Sc2Ag2Cu2MgIn [P-4m2], constrained to the Sc2Ag2Cu2InGa lattice by HSE06 hybrid DFT -> electronic DOS in a window of about ±0.2 eV centered on the Fermi energy 0.442 states/eV per atom, VRH shear modulus G 37.76 GPa, Young's modulus (Voigt–Reuss–Hill average) 101.0 GPa, C11 166.2 GPa, C12 51.18 GPa, C13 92.76 GPa
AgPbSeF [P4/nmm], (001) in-plane biaxial strain of +2% by PET-OMAD-S (machine-learned potential) -> volume 19.7 A^3/atom
AlB4N5 [I-4] by GFN1-xTB (tight binding) -> C33 534.1 GPa, C44 261.2 GPa, Hill-averaged Poisson ratio 0.207, Vickers hardness HV from an empirical formula 32.84 GPa, longitudinal wave speed cL in a polycrystal 13.19 km s⁻¹, transverse acoustic velocity vT in polycrystalline form 8.021 km s⁻¹
SbTeSe4 [C2/m], ordered C2/m structure by DFT-LDA (remark: doubtful: it includes the strain energy of another functional's geometry) -> configurational energy (C2/c ordering taken as zero) -0.496 meV atom⁻¹
scandium tungsten oxide (ScWO4) [Cmmm] by r2SCAN meta-GGA -> elastic-constant Debye temperature TD 538.9 K
Cd2Al2S2Se3 [P-3m1] by HSE06+D3(BJ) -> theoretical lowest direct band-gap energy E_dir 1.642 eV, directionally averaged hole effective mass (harmonic mean) 0.464 mₑ
MgHg3S2Se2 [Fmm2] by LDA (VWN) -> theoretical band-gap energy 0.00 eV
Pt-Ni compound Pt7Ni5 [Pmm2] by DFT (PBEsol) -> volume 13.3 A^3/atom
potassium palladium cadmium chloride (K2PdCd2Cl8) [C2/m] by DFT (PBEsol) -> volume 25.0 A^3/atom
ordered AuInS1.5Te0.5 [C2] by DFT (PBEsol) -> enthalpy of formation -0.27 eV/atom
Y-Zr-Ir compound Y2ZrIr3 [P4/mmm], (001) in-plane biaxial strain of -2% by DFT (PBEsol) (remark: doubtful) -> electronic DOS in a window of about ±0.2 eV centered on the Fermi energy 0.398 states/eV per atom, strain-induced change in total energy 12.88 meV atom⁻¹
MgCu2SiTe4 [I-42m] by HSE06 hybrid DFT -> volume 28.0 A^3/atom
lanthanum yttrium oxide (LaYO3) [P-6m2], (0001) in-plane biaxial strain of +0.8% by DFT-LDA -> directionally averaged hole effective mass (harmonic mean) 1.544 mₑ, strain-induced change in total energy 1.535 meV atom⁻¹, ⟨σ∥⟩ (tension positive) 1.708 GPa
ordered Ba0.5Sr0.5ZrO3 [Amm2], (100) in-plane biaxial strain of +1% by DFT (PBEsol) (remark: doubtful: the result may have an error that comes from the set-up or the analysis) -> directionally averaged hole effective mass (harmonic mean) 1.385 mₑ
Zr2Si [I4/mcm] by v2-sregTM -> electronic DOS in a window of about ±0.2 eV centered on the Fermi energy 0.509 states/eV per atom
C10H4Cl2N4S4 [P2_1/c] by r2SCAN+D3(BJ)-ATM -> volume 14.0 A^3/atom; vs experiment: volume = 14.43 Å³/atom (293 K, diffraction)
Ga3B3As4Bi2 [P3m1] by r2SCAN meta-GGA -> volume 21.0 A^3/atom
C14H12F4Br2N2 [P2_1/c] by r2SCAN+D4 (remark: doubtful: the result may owe much to the strain of another method's geometry) -> directionally averaged hole effective mass (harmonic mean) 9.182 mₑ
yttrium scandium oxide (Y3ScO6) [R3], +1.6% strain applied along the [0001] axis by DFT (PBEsol) (remark: doubtful) -> me* 1.65 mₑ
ordered Ge0.125Si0.875 [Cm], (010) in-plane biaxial strain of +1.6%, no out-of-plane cell relaxation by GFN1-xTB (tight binding) (remark: doubtful) -> me* 0.34 mₑ
BaSc4Ga5 [P4/mmm] by PET-OMAD-S (machine-learned potential) -> min. optical phonon freq. at Γ (imag. as negative) 56.71 cm-1
Co-Ag-Ir compound Co4AgIr [P4/mmm] by PBEsol+DMFT -> largest persistent d-electron local moment in the paramagnet 1.348 μ_B, maximum equal-time d-shell moment 1.787 μ_B, mass enhancement m*/m 3.463
ZrTa3Si2C6 [P3m1] by r2SCAN meta-GGA -> electronic DOS in a window of about ±0.4 eV centered on the Fermi energy 0.242 states/eV per atom
C16H8Br2P2O2 [P2_1/c] by HSE06+D3 (remark: doubtful: the cells may differ in a second way, such as a distortion that only some of them made, so their differences needn't come from the stated change) -> theoretical band-gap energy 1.52 eV
InB3AsSb3 [Pmm2] by PET-MAD-S 1.6 (machine-learned potential) -> volume 21.3 A^3/atom
NaVO2 [P2/c] by GAM (remark: doubtful: it includes the strain energy of another functional's geometry) -> enthalpy of formation -1.60 eV/atom
Co-Pt compound Co3Pt8 [C2/m] by r2SCAN meta-GGA -> theoretical band-gap energy 0.00 eV
lead tin magnesium sulfide (Pb2Sn2MgS5) [R3m], at 2 GPa by r2SCAN meta-GGA -> electronic DOS in a window of about ±0.2 eV centered on the Fermi energy 0.016 states/eV per atom
ordered SnTaTe0.25Se0.75 [I4mm], (001) in-plane biaxial strain of +1% by r2SCAN+D3(BJ) -> volume 23.4 A^3/atom
silver platinum boride (AgPtB) [P-3m1], -3% strain along [11-20], no Poisson relaxation by HSE06 hybrid DFT -> theoretical band-gap energy 0.00 eV
yttrium palladium platinum nitride (Y4PdPtN4) [Cmmm] by HSE06 hybrid DFT -> electronic DOS in a window of about ±0.2 eV centered on the Fermi energy 0.016 states/eV per atom
Mn-Ga compound Mn5Ga [Cmmm], (001) in-plane biaxial strain of +0.5% by DFT (PBEsol) -> volume 11.2 A^3/atom